First-principles data

r2SCAN gives PtTa4C4Sn (P3m1) a ρ of 11.38 g/cm³, an average distance from each atom to its closest neighbor of 2.145 Å, a lattice parameter along the a axis of 3.590 Å, a lattice parameter c of 14.20 Å and a ⟨d_NN⟩ (Pt site, 4-fold coordination) of 2.566 Å.
PET-OMat-S (machine-learned potential) predicts that ordered CuGa0.5Al0.5Te2 (I-4) has a single-crystal elastic constant C44 of 30.68 GPa.
PBE predicts that SnGe (I-4m2) has an atomic volume of 23.7 Å^3/atom.
PET-MAD-S 1.6 (machine-learned potential) predicts that ScBAs2 (Cm) (biaxial ε_∥ = -1.5%, (001) plane) has an atomic volume of 17.2 Å^3/atom.
GW (G0W0 from PBE) predicts that wurtzite BeSe (P63mc) (+1.5% biaxial strain in the (0001) plane) has a theoretical E_g of 4.56 eV. Measurements on unstrained BeSe (F-43m) find a band gap of 4.0 eV.
r2SCAN gives BaSn2PAs (P4mm) (under 1.5 GPa) a relative volume variation of -3.959 %.
GW (G0W0 from PBEsol) predicts that gallium aluminum phosphide (Ga2AlP3) (I-4m2) (in the Ga2AlAs3 lattice) has a theoretical E_g of 1.99 eV.
PBEsol gives cesium lithium indium iodide (Cs2LiInI6) (P4/mmm) a lattice parameter along the a axis of 5.893 Å, a lattice parameter c of 11.81 Å, a ρ of 4.651 g/cm³, an average distance from each atom to its closest neighbor of 3.097 Å, a minimum distance from Li to its nearest neighbors of 2.947 Å and a d_max from Li to its first coordination shell of 3.097 Å.
PBEsol predicts that hafnium zirconium nitride (HfZrN) (Cmmm) (uniaxial strain ∥ [010]: +2%, transverse dimensions constant) (remark: without LO-TO splitting) has a highest Γ-point phonon frequency of 552 cm⁻¹.
LDA gives Ti3CuAl2 intermetallic (P2/m) an atomic volume of 14.6 Å^3/atom.
PBE predicts that strontium silver copper oxide (Sr4AgCuO8) (C2/m) (biaxial ε_∥ = -3%, (001) plane) has an atomic volume of 13.7 Å^3/atom.
r2SCAN gives hafnium zirconium chromium nitride (HfZrCrN3) (P3m1) (uniaxial strain ∥ [1-100]: +1.5%, transverse dimensions constant) a net spin moment of 0.00 μ_B/atom.
vdW-DF-cx gives BaS (barium monosulfide) (P63/mmc) (B4-type starting model) an atomic volume of 39.1 Å^3/atom. In experiments on BaS (Fm-3m), the volume is 32.58 Å³/atom (diffraction).
PBEsol gives Ag2Pb intermetallic (Fm-3m) an average v_F of 10.45 10⁵ m/s, a single-crystal elastic constant C11 of 55.55 GPa, a single-crystal elastic constant C12 of 64.01 GPa, a single-crystal elastic constant C44 of -8.19 GPa, a directionally averaged bare plasma frequency of 7.037 eV and a ρ_0λ averaged over transport directions of 10.64 10⁻¹⁶ Ω m².
PBE+D3(BJ) predicts that tungsten vanadium sulfide (WVS4) (P-6m2) has a net spin moment of 0.13 μ_B/atom.
r2SCAN gives ordered Ta0.5Nb0.5C (Pm) an atomic volume of 12.1 Å^3/atom.
PBEsol gives rhombohedral LaGaO3 (R-3c) an atomic volume of 11.7 Å^3/atom. In the lab, LaGaO3 (R-3c) shows a volume of 11.91 Å³/atom (diffraction).
PBE gives Y2O3 (yttrium sesquioxide) (R-3c) (remark: without LO-TO splitting) a highest Γ-point phonon frequency of 565 cm⁻¹. Experimentally, Y2O3 (Ia-3) has a highest zone-centre phonon of 592 cm⁻¹ (powder, Raman).
PBEsol gives ordered Na0.5Li2.5P (P3m1) (remark: without LO-TO splitting) a highest Γ-point phonon frequency of 460 cm⁻¹.
PBEsol gives tungsten rhenium oxide (WReO6) (Pmma) (in the WMoO6 lattice) a theoretical E_g of 0.00 eV.
r2SCAN gives cubic Laves phase LaNi2 a density of electronic states g(E) within roughly 0.2 eV on either side of the Fermi level of 0.549 states/eV per atom.
PBE gives Cu2ZnSnS4 (I-42m) (+0.8% biaxial strain in the (100) plane) (remark: doubtful) a perpendicular strain ε_⊥ along the (100) normal of -1.137 %.
PBEsol predicts that MgS (P63mc) (+2% biaxial strain in the (0001) plane) has a lowest zone-center optical phonon frequency (negative if imaginary) of 36.14 cm⁻¹, an average high-frequency dielectric constant of 4.150, a n_∞ (orientational average) of 2.037 and a n_e − n_o of 0.002. In the lab, unstrained MgS (Fm-3m) shows a refractive index of 2.268 (at 589 nm, 298 K). In the lab, unstrained MgS (rock-salt, Fm-3m) shows an electronic permittivity of 5.11.
PBEsol gives Ba2GaSbO6 (P4/mmm) (in the Ba2InSbO6 lattice) a theoretical E_g of 0.00 eV.
PET-OMat-S (machine-learned potential) gives ScCdSi (P-6m2) a Hill shear modulus of 23.92 GPa, a Young's modulus E in the Hill approximation of 64.59 GPa, a single-crystal elastic constant C11 of 98.85 GPa, a single-crystal elastic constant C12 of 76.59 GPa, a single-crystal elastic constant C13 of 53.35 GPa and a single-crystal elastic constant C33 of 90.19 GPa.
PET-OMat-S (machine-learned potential) gives ordered PtGe0.5Si0.5 (Pmc21) a lowest zone-center optical phonon frequency (negative if imaginary) of -32.36 cm⁻¹.
PBE gives palladium vanadium silicide (PdVSi2) (Pmc21) a density of electronic states g(E) within roughly 0.2 eV on either side of the Fermi level of 0.693 states/eV per atom.
PBEsol predicts that silver copper oxide (AgCu3O2) (R-3m) (remark: doubtful) has a lattice parameter c of 9.118 Å.
PBE predicts that CdB2CSn (Ima2) (at 9 GPa) has a theoretical E_g of 0.00 eV.
WC gives PtPdFe2 intermetallic (P4mm) a density of electronic states g(E) within roughly 0.2 eV on either side of the Fermi level of 0.765 states/eV per atom, an average v_F of 3.600 10⁵ m/s, a spin polarization P close to the Fermi level of -47.65 % and a maximum spin magnetic moment on a single atom of 2.864 μ_B.
r2SCAN predicts that IrCuAl6 intermetallic (P-6m2) (under 7.5 GPa) has an atomic volume of 14.4 Å^3/atom.
PBEsol predicts that chromium rhenium sulfide (CrReS4) (P2/m) has a lattice parameter along the a axis of 4.960 Å, a b of 3.088 Å, a lattice parameter c of 5.716 Å, a ρ of 6.951 g/cm³, an average distance from each atom to its closest neighbor of 2.261 Å and a β (conventional cell) of 90.19 degrees.